YB₆ (yttrium boride) in Pm3̄m, #221, (111)-oriented surface, 11.8 Å thin film; optB88-vdW; electronic density of states near the Fermi level (within about 0.2 eV): 0.103 states/eV per atom
zinc-blende AlAs in F-43m, (110) surface, 10.0 Å film; HSE; E_vac − E_VBM: 5.80 eV [measured: AlAs (F-43m): ionisation energy 6 eV]
WC-type NbN in P-6m2, Zr substituting for Nb, 1 in 18; PET-MAD-S 1.6 (machine-learned potential); energy of substitution: -0.76 eV
SnO₂ (tin oxide), In_Sn in a sheet, x_In = 25%; r²SCAN; work function: 8.44 eV
ε-Ti2N in P42/mnm; GGA-PBE; electronic density of states near the Fermi level (within about 0.2 eV): 0.473 states/eV per atom
O₃SiZn in C2/m, #12; vdW-DF2; calculated widest DOS gap near the Fermi level E_F: 3.379 eV; calculated energy gap between occupied and unoccupied states: 3.379 eV
GeN₂Zn in R3m, #160, (112̄0)-oriented surface, 4.8 Å thin film; LDA; E_vac − E_CBM: 5.34 eV
ordered Ga₀.₈Al₀.₂As in Cm, #8; PET-OMat-S (machine-learned potential); lowest zone-center optical phonon frequency (negative if imaginary): 67.27 cm⁻¹
TiNbAlC (titanium niobium aluminum carbide) in P6̄m2, #187, N_C, x_N = 12.5%; rev-vdW-DF2; electronic density of states near the Fermi level (within about 0.4 eV): 0.361 states/eV per atom
Ba2RuNbO6 in P4/mmm, N substituting for O (next to 2 Nb), 8.33% N; revPBE; electronic density of states near the Fermi level (within about 0.4 eV): 0.284 states/eV per atom; spin polarization around the Fermi energy: -18.04 %
Al₂O₃ (aluminum oxide), (0001) surface slab, about 9 Å thick, with vanadium in place of the outermost aluminum; optB88-vdW; total magnetic moment per atom: 0.20 μB per atom
14H-CdI₂, nanosheet, 1L; PBEsol+D3(BJ); calculated band gap: 2.57 eV [measured: CdI2 (P63mc): band gap 3.2 eV (an indirect gap, at an unstated temperature, by optical absorption, on a single crystal)]
Ru2RhNiAl4 in R-3m, neutral Ru-on-Rh antisite, 32-atom cell; GGA-PBE; mean outward relaxation of the nearest neighbours around the defect: -0.021 angstrom; largest host-atom relaxation distance: 0.021 angstrom
Zr-Ta compound ZrTa₂ in I4/mmm, #139, (100)-oriented surface, 5.0 Å thin film; WC; work function: 3.04 eV
CHf₄N₃ in Pm3̄m, #221; PET-OMat-S (machine-learned potential); V/N: 11.9 A^3/atom
orthorhombic GeMgN₂ in Pna2₁, #33, (100)-oriented surface, 13.7 Å thin film; r²SCAN; E_vac − E_CBM: 3.21 eV
ordered Sc₀.₅In₀.₂₅Al₀.₂₅N in Pmmm, #47, V_In×, relative to the pure elements, supercell of 32 atoms; revPBE (remark: doubtful: it includes the strain energy of another functional's geometry); formation energy E_f: 2.96 eV
ordered Ga₀.₂Al₀.₈ in P1̄, #2, V_Ga×, 35-atom host supercell; GGA-PBEsol; mean outward relaxation of the nearest neighbours around the defect: -0.064 angstrom; largest host-atom relaxation distance: 0.141 angstrom
ZrSnSe₄ (zirconium tin selenide) in C2/m, #12, nanosheet, 1L; PBE+D3(BJ); enthalpy of formation: -0.69 eV atom⁻¹
La₂Co₂AlAs (lanthanum cobalt aluminum arsenide) in P4mm, #99, V_Al×, 24-atom host supercell; GGA-PBE; electronic density of states near the Fermi level (within about 0.4 eV): 0.939 states/eV per atom; spin polarization around the Fermi energy: 4.23 %; total magnetic moment per cell: 2.98 Bohr magnetons; maximum spin magnetic moment on a single atom: 0.510 Bohr magnetons
ordered In₀.₂₅Ga₀.₇₅Se₀.₇₅S₀.₂₅ in P3m1, #156, Pb_In, 1 of 4 replaced; PBE+D3(BJ); lattice parameter a: 3.819 angstrom; unit-cell parameter c: 16.07 angstrom; average distance from the dopant site to its 4 nearest neighbors: 2.713 angstrom; relative variation of the volume per atom: 1.335 %
Hf3TaS3Se5, Cl substituting for S (site 3 of 3) in a sheet, 16.7% Cl; r²SCAN; work function: 4.89 eV
Sr-Pd-Pt compound Sr₂PdPt₃ in R3̄m, #166; PET-OMat-S (machine-learned potential); compression modulus: 104 GPa
ordered Ga₀.₂Al₀.₈P₀.₈As₀.₂ in Cm, #8; GGA-PBE; lattice parameter a: 13.02 angstrom; b: 3.926 angstrom; unit-cell parameter c: 9.614 angstrom